With r2SCAN+rVV10 with HSE06 band edges, we obtain for SiC(110) (F4̄3m) on top of Y₂O₃(110) a barrier height for holes going from SiC to Y₂O₃ of 2.31 eV and a barrier height for electrons going from Y₂O₃ to SiC of -1.15 eV.
Calculations on Y₂Ti₂O₇(100) on top of Ca₂ZnN₂(001) with r2SCAN+rVV10 with HSE06 band edges yield a barrier height for holes going from Y₂Ti₂O₇ to Ca₂ZnN₂ of -2.74 eV and a barrier height for electrons going from Ca₂ZnN₂ to Y₂Ti₂O₇ of 0.163 eV.
Calculations on the TmIn₃(110)/YScO₃(100) contact with r2SCAN+rVV10 with HSE06 band edges (remark: this method failed a lab check: a barrier's change between two metals on one substrate; 4f levels left out) yield an electron Schottky barrier of 1.77 eV and a hole Schottky barrier of 4.53 eV.
Calculations on Aea2 Si2CN4(100) on Fm-3m PbTe(100) with r2SCAN+rVV10 yield an ideal work of separation of 0.527 J m⁻², a shortest nearest-neighbor distance across the interface of 2.34 angstrom and an interface dipole Δ of 1.08 eV.
With r2SCAN+rVV10, we obtain for BiSrS₂F (space group P4/nmm) a V/N of 23 Å³/atom. In the lab, it shows a volume of 22.98 Å³/atom (300 K, diffraction).
Calculations on Pm-3m YAg(100) on Pa-3 RuS2(100) with r2SCAN+rVV10 (remark: this method failed a lab check: work of separation) yield an ideal work of separation of 3.40 J m⁻².
With r2SCAN+rVV10 with HSE06 band edges, we obtain for the tetragonal MoO₂(101)/CaMg₂As₂(0001) contact (remark: this method failed a lab check: a barrier's change between two metals on one substrate) an electron Schottky barrier of 1.21 eV and a hole Schottky barrier of 0.634 eV.
With r2SCAN, we obtain for Al₂Ti₅C₃ MAX phase a B0 of 159 GPa.
Calculations on CaCdC₂O₆ (space group R3̄) with HSE06 yield a calculated lowest direct bandgap of 6.35 eV.
With r2SCAN+rVV10, we obtain for Fm-3m SrS(100) on P63cm GdInO3(10-10) an ideal work of separation of 1.66 J m⁻², a shortest nearest-neighbor distance across the interface of 2.48 angstrom and an interface dipole Δ of -0.109 eV.
With r2SCAN+rVV10, we obtain for ZrSi(001) on Ge₄As₂Te₇(0001) (remark: this method failed a lab check: work of separation) an ideal work of separation of 1.14 J m⁻².
Calculations on PrNbO₄(110) on KCuO₂(110) with r2SCAN+rVV10 yield an ideal work of separation of 1.11 J m⁻², a shortest nearest-neighbor distance across the interface of 2.56 angstrom and an interface dipole Δ of 1.61 eV.
With r2SCAN+rVV10, we obtain for YSb(100) on Cu₃Ge(100) an ideal work of separation of 1.43 J m⁻², a shortest nearest-neighbor distance across the interface of 2.60 angstrom and a contact potential difference Φ(YSb) − Φ(Cu₃Ge) of -0.909 eV.
With HSE06, we obtain for BeTe (space group F-43m) a p-type Fermi surface complexity factor calculated with the HSE06 hybrid functional of 2.2, a smallest principal hole effective mass (HSE06) of 0.38 m₀, a HSE06 hole effective mass along the heaviest direction of 0.38 m₀, a minimum vertical separation between the two highest valence bands near the VBM (HSE06) of 0.00 eV, an assured Nv*K* for holes (HSE06) of 2.2 and an assured valence-band density of states effective mass at the HSE06 level of 0.64 m₀.
Calculations on the interface of β-In₀.₂₅Al₀.₇₅GaO₃ with β-Ga₂O₃ (substrate: β-Al₀.₇₅Ga₁.₂₅O₃(001)) with a dielectric-dependent hybrid with spin–orbit coupling yield a barrier height for electrons going from β-In0.25Al0.75GaO3 to β-Ga2O3 of -0.410 eV, a calculated bandgap of β-In0.25Al0.75GaO3 of 5.61 eV and a calculated bandgap of β-Ga₂O₃ of 5.21 eV.
Calculations on Hg₃Li₄Sb (space group Im3̄m) with r2SCAN+rVV10 yield a crystal density of 8.51 g cm⁻³, an energy above the convex hull of competing phases of 64 meV/atom, a cohesive energy per atom of 1.85 eV per atom and a N(EF) of 0.34 per eV per atom.